Computed values

Li15GdCO7 [#8] by r2SCAN meta-GGA → calculated E_g 2.22 eV
Lu2Si2O7 (lutetium disilicate) [#96] by DD-r2SCANH with spin-orbit coupling → calculated E_g 8.71 eV [lab value: Lu2Si2O7 (C2/m): optical gap = 7.15 eV (10 K, exciton peak in synchrotron VUV luminescence excitation)]